* monoclinic bismuth tantalate (space group No. 13): DFT-PBEsol V/N 13 Å³ per atom [experimental value: BiTaO4 (Pnna): volume = 13.72 Å³/atom (diffraction)]
* orthorhombic zirconium dioxide (space group No. 62): DFT-PBEsol V/N 12 Å³ per atom [experimental value: ZrO2 (P21/c): volume = 11.70 Å³/atom (diffraction)]
* tetragonal magnesium tantalate (space group No. 136), (001) in-plane biaxial strain of -1.5%: PET-OMat-S+D3(BJ) (machine-learned potential) V/N 11 Å³ per atom [experimental value: unstrained MgTa2O6 (P42/mnm): volume = 11.38 Å³/atom (diffraction)]
* YZr2Ni (space group P4mm): MS-PBEl V/N 22 Å³ per atom
* CsGeF3 (space group P21/m): DFT-r2SCAN V/N 23 Å³ per atom
* hexagonal ScCu2Ga3 (space group No. 191): r2SCAN+SOC V/N 15 Å³ per atom
* AgAuAl2Se4 (space group I-4): PET-OMat-S (machine-learned potential) V/N 25 Å³ per atom
* hexagonal RbKNaP (space group No. 186): HISS V/N 32 Å³ per atom
* MoPt2-type VNi2, +2% axial strain in the [001] direction: DFT-PBEsol V/N 11 Å³ per atom [experimental value: unstrained VNi2 (Immm): volume = 11.57 Å³/atom (diffraction)]
* BaCaHf2O6 (space group Imm2): MACE-MPA-0 (machine-learned potential) V/N 14 Å³ per atom
* Co6SiGe (space group Fm-3m): HSE12s V/N 12 Å³ per atom
* rhombohedral NaRhF6 (space group No. 148): DFT-PBEsol (remark: doubtful: two programs disagree under PBEsol) V/N 15 Å³ per atom
* orthorhombic MgMnPt2 (space group No. 47), under an applied pressure of 1.5 GPa: HSE12 V/N 15 Å³ per atom
* hexagonal Co3Si (space group No. 194), +2.4% axial strain in the [0001] direction: DFT (LDA) V/N 10 Å³ per atom
* trigonal Mg6Te5S (space group No. 157): DFT-PBEsol V/N 31 Å³ per atom
* trigonal LaAuZnP2 (space group No. 156): DFT-PBEsol V/N 20 Å³ per atom
* Sr3Ca3CoCu2Al3 (space group Cm): DFT-PBEsol V/N 30 Å³ per atom
* tetragonal ZrRhPdAl (space group No. 119): r2SCAN+SOC V/N 16 Å³ per atom
* rhombohedral CdZn4S3Te2 (space group No. 160), under an applied pressure of 2 GPa: HSE12s V/N 24 Å³ per atom
* orthorhombic Ca2Pd4SiGeAs2 (space group No. 38): DFT-r2SCAN V/N 18 Å³ per atom
* tetragonal LaLuV2O8 (space group No. 119), (001) in-plane biaxial strain of +1%: PET-MAD-S 1.6 (machine-learned potential) V/N 14 Å³ per atom
* monoclinic In2Te (space group No. 12): PET-OMat-S (machine-learned potential) (remark: doubtful) V/N 32 Å³ per atom
* TiNiSi4 (space group R-3m): DFT-r2SCAN V/N 15 Å³ per atom
* tetragonal Mg2YFe2 (space group No. 139): optB88-vdW V/N 19 Å³ per atom